First-principles data

- InAsTe3 in P21/m, orbitals: As In Te: r2SCAN+rVV10 Te p-projected share of the lowest unoccupied states of the isolated monolayer 32 %
- ZnCoF6 in R-3: r2SCAN+U incompressibility 44 GPa
- WZ gallium(III) arsenide (10-10): r²SCAN γ_surf 0.61 J m⁻²; vs expt.: GaAs (zinc-blende, F-43m): surface energy = 0.86 J/m² ((110) face)
- F6 Ni1 Pd1 in #148: r2SCAN+U average volume per atom 11.7 Å³ per atom
- K2 Te2 Zn1 in #115: r2SCAN+rVV10 average volume per atom 32.5 Å³ per atom
- CuAlW2O8 in C2/c, no spin: r²SCAN density 7.79 g/cm³, cohesive energy (E_coh) 6.11 eV per atom
- delafossite silver indium oxide in #166: HSE06 calculated minimum direct energy gap 2.52 eV; vs expt.: smallest direct gap = 3.0 eV (3-layer polytype, powder, diffuse reflectance)
- Ga6 Mn1 Nd2 in #225: r²SCAN density 7.22 g/cm³, ΔE vs. competing phases -10 meV/atom, N(EF) 0.26 per eV per atom
- ZnBe2Se3 in Cc: r²SCAN magnetic moment 0.00 μ_B/atom
- Ca1 Co1 Ni1 Si2 in #119: PBEsol with the coupling to phonons electronic heat capacity coefficient γel 9.97 mJ/(mol K²)
- Ca2 Ir1 O5 (001) in #62: r2SCAN+rVV10 γ_surf 1.01 J m⁻²
- Cu3 La2 Ni1 in #44, double counting: fixed, bands: r2scan, kelvin: 600: r2SCAN+DMFT at 600 K with a fixed double counting smaller of the magnetic-ion shares of the valence and conduction band edge states in DMFT, taken as 0 when no gap exists or a wide band sets it 0.00 %
- alpha-lithia: derived from HSE06 under pressure (with r2SCAN+rVV10's cells and pressures) absolute value of dE_g/d ln V in HSE06 2.37 eV
- Al2 Ti3 Zn2 in #65: r²SCAN average volume per atom 15.5 Å³ per atom
- C3 Nb2 Ti1 (01-12) in #164: r²SCAN E_vac − EF 3.65 eV
- B4 Ir4 Sr1 in #86: PBEsol incompressibility 235 GPa